Computed values

## h-BN (space group P63/mmc), -2.4% uniaxial strain along [11-20]
HSE06@PBE results
calculated Eg (direct): 4.883 eV
expt.: BN (hexagonal (layered), P63/mmc): smallest direct gap 6.42 eV (film, 300 K, photocurrent excitation spectroscopy)

## trigonal ordered CdPbS₁.₅Se₀.₅ (space group No. 156)
rev-vdW-DF2 results
calculated Eg (direct): 1.538 eV

## monoclinic SrSnO₂ (space group No. 11)
HSE06@PBE results
calculated Eg (direct): 2.707 eV

## SnSiO4 (space group Pmn21), +1% biaxial strain in the (001) plane, other dimensions held
HSE06@PBE results
calculated Eg (direct): 3.288 eV